Task: estimate the DFT (r2SCAN) result for In5NAs3Sb (space group R3m, #160) (at 0.5 GPa).
Answer: cell parameter a 4.209 Å, length of lattice vector c 52.30 Å, calculated density 5.802 g/cm³, average nearest-neighbor distance 2.513 Å, minimum distance from As to its nearest neighbors 2.597 Å and longest center-to-vertex distance in the As coordination polyhedron 2.662 Å

Q: What does DFT (PBEsol) give for Ge4Sn2S4TeSe (space group Cm, #8) (-0.5% biaxial strain in the (001) plane)?
A: The cell parameter a is 20.98 Å, the lattice parameter b is 3.924 Å, the length of lattice vector c is 6.830 Å, the calculated density is 5.383 g/cm³, the average nearest-neighbor distance is 2.664 Å and the minimum distance from Ge to its nearest neighbors is 2.586 Å.

Task: estimate the DFT (r2SCAN) result for NiAs-type PtSn.
Answer: cell parameter a 4.136 Å, length of lattice vector c 5.477 Å, calculated density 12.84 g/cm³, average nearest-neighbor distance 2.746 Å, minimum distance from Sn to its nearest neighbors 2.753 Å and longest center-to-vertex distance in the Sn coordination polyhedron 2.753 Å
Measurements on PtSn (P63/mmc) find a = 4.101, c = 5.441 Å (diffraction) and a density of 13.18 g/cm³ (niggliite, nickeline group).

Task: estimate the DFT (PBEsol) result for Pb2HfTiO6 (space group Imm2) (at 8 GPa).
Answer: cell parameter a 5.298 Å, lattice parameter b 5.271 Å, length of lattice vector c 9.444 Å, calculated density 9.278 g/cm³, average nearest-neighbor distance 2.021 Å and minimum distance from O to its nearest neighbors 1.844 Å

Task: estimate the DFT (r2SCAN) result for ordered Ba0.5Sr0.5SeO3 (space group R-3, #148) (+1.5% uniaxial strain along [1-100]).
Answer: cell parameter a 5.924 Å, length of lattice vector c 17.93 Å, calculated density 4.418 g/cm³, average nearest-neighbor distance 1.895 Å, minimum distance from Ba to its nearest neighbors 2.798 Å and longest center-to-vertex distance in the Ba coordination polyhedron 2.813 Å

Q: What does DFT (r2SCAN) give for ScFeGa5 (space group P4/mmm)?
A: The cell parameter a is 4.110 Å, the length of lattice vector c is 6.580 Å, the calculated density is 6.716 g/cm³ and the average nearest-neighbor distance is 2.550 Å.

Task: estimate the DFT (r2SCAN) result for Ta2VRh (space group P4/mmm, #123).
Answer: cell parameter a 3.148 Å, length of lattice vector c 6.313 Å, calculated density 13.69 g/cm³ and average nearest-neighbor distance 2.713 Å

Q: What does DFT (r2SCAN) give for Mo2Ag2Cu (space group I4mm, #107) (+2.4% uniaxial strain along [001])?
A: The cell parameter a is 2.645 Å, the length of lattice vector c is 21.96 Å, the calculated density is 10.19 g/cm³, the average nearest-neighbor distance is 2.645 Å, the minimum distance from Cu to its nearest neighbors is 2.645 Å and the longest center-to-vertex distance in the Cu coordination polyhedron is 2.776 Å.